* CsCl-type YAg: MACE-MPA-0 (machine-learned potential) (remark: without LO-TO splitting) highest optical phonon frequency at Γ 112 cm⁻¹
* TaCuS2 (P63mc), +1.5% biaxial strain in the (0001) plane: LDA DOS within ~0.2 eV of EF 0.047 states/eV per atom
* Be2LuN2Cl (P-6m2): MS2 CBM effective mass 0.95 m_0
* Ag2Cu3 (R-3m), +1.12% shear strain between [1-100] and [0001]: SevenNet-l3i5 (machine-learned potential) total energy per atom referenced to zero strain 0.144 meV atom⁻¹, shear stress 0.284 GPa
* ScCu2GaO4 (P-3m1): PBEsol bulk modulus 154 GPa
* ordered Hg0.5Zn0.5S0.5Te0.5 (P-4m2): PBE+D3(BJ) enthalpy of formation -0.4 eV/atom
* MoZrN2 (P-6m2): PBE stiffness matrix element C33 405.8 GPa, stiffness matrix element C44 133.0 GPa, Voigt-Reuss-Hill Poisson ratio ν_VRH 0.299, polycrystalline longitudinal elastic wave velocity vl 7.470 km s⁻¹, polycrystalline shear wave velocity 4.000 km s⁻¹, ΘD (elastic) 597.9 K
* Hf5C2N3 (R-3m): vdW-DF-C09 enthalpy of formation -1.8 eV/atom
* Ca (Fm-3m), at 8 GPa: WC DOS within ~0.2 eV of EF 0.793 states/eV per atom, average vF 2.518 10⁵ m/s, VRH shear modulus G 11.84 GPa, Young's modulus E in the Hill approximation 32.36 GPa, stiffness matrix element C11 45.75 GPa, stiffness matrix element C12 38.01 GPa [experimental value: Ca (FCC, Fm-3m) at ambient pressure: Young's modulus 20.7 GPa (298 K); Ca (fcc (A1), Fm-3m) at ambient pressure: shear modulus 7.85 GPa]
* NiAs-type nickel(II) telluride (P63/mmc): PBEsol V/N 18 Å^3/atom [experimental value: volume 18.15 Å³/atom (diffraction)]
* SnHgSTe (R3m): PET-OMAD-S (machine-learned potential) enthalpy of formation -0.1 eV/atom
* HfZrSnSe6, sheet: PBE E_vac − E_VBM 5.8 eV
* BiVAs2Br2 (Pmm2): r2SCAN+rVV10 net magnetic moment μ 0.0 μB per atom
* GeSi2C2Sn (Imm2): MACE-MPA-0 (machine-learned potential) (remark: doubtful: it relaxed to a cell whose proportions differ from the given one's by over 8%) V/N 15 Å^3/atom
* Ga4AlP5 (Cm), +2% biaxial strain in the (001) plane: PBEsol (remark: doubtful) CBM effective mass 0.25 m_0
* Hg2MgTe3 (P3m1): PBE+D3(BJ) V/N 34 Å^3/atom